As$_{2}$BiSb (space group R3m), uniaxially strained by -0.5% along [1$\bar{1}$00]; HSE06+D3(BJ); calculated band gap: 0.00 eV
BaIn2P2 (space group R-3m); PET-OMat-S (machine-learned potential); volume: 28.7 Å³ per atom [observed: BaIn2P2 (P21/m): volume = 26.92 Å³/atom (90 K, diffraction)]
ordered Cu$_{2}$HgSi$_{0.5}$Ge$_{0.5}$S$_{4}$ (space group Pm); CHGNet 0.3.0 (machine-learned potential); lowest optical phonon at the zone centre (negative if imaginary): 19.77 cm⁻¹
AsPTe$_{3}$ (space group P2/m); rSCAN (remark: doubtful: it includes the strain energy of another functional's geometry); energy of mixing from As2Te3 and P2Te3 in the R-3m structure: 6.484 meV/atom
tetragonal BiIO; PBEsol+D3; volume: 23.2 Å³ per atom [observed: volume = 24.34 Å³/atom (295 K, diffraction)]
ordered Cd$_{0.25}$Hg$_{0.75}$S$_{0.75}$Te$_{0.25}$ (space group Pmn2$_{1}$); HSEsol; calculated smallest direct gap: 0.637 eV
C$_{2}$NTiV$_{2}$ (space group C2); PBEsol (remark: doubtful: it relaxed to a cell whose proportions differ from the given one's by over 8%); volume: 9.0 Å³ per atom
hexagonal-diamond Ge (space group P6$_{3}$/mmc), uniaxially strained by -2% along [1$\bar{1}$00]; vdW-DF3-opt2; lowest optical phonon at the zone centre (negative if imaginary): 31.04 cm⁻¹
CoNi (space group Pm$\bar{3}$m); HSE06; density of states within about 0.2 eV of the Fermi level: 0.628 states/eV per atom; spin polarisation near the Fermi level: -59.81 %; largest spin moment on one atom: 2.168 μB [observed: CoNi (Fm-3m): ordered moment = 1.8 μB (for Co, neutron diffraction)]
ordered Rb$_{0.5}$Na$_{0.5}$ZnAs (space group P$\bar{3}$m1); PET-OMat-S (machine-learned potential); lowest optical phonon at the zone centre (negative if imaginary): 44.54 cm⁻¹
ordered In$_{0.6}$Ga$_{0.4}$Sb (space group Cm); PBEsol; elastic Debye temperature: 214.4 K
ordered HgS$_{0.4}$Se$_{0.4}$Te$_{0.2}$ (space group I$\bar{4}$m2); PET-OMat-S (machine-learned potential) (remark: without LO-TO splitting); top optical phonon: 224 cm⁻¹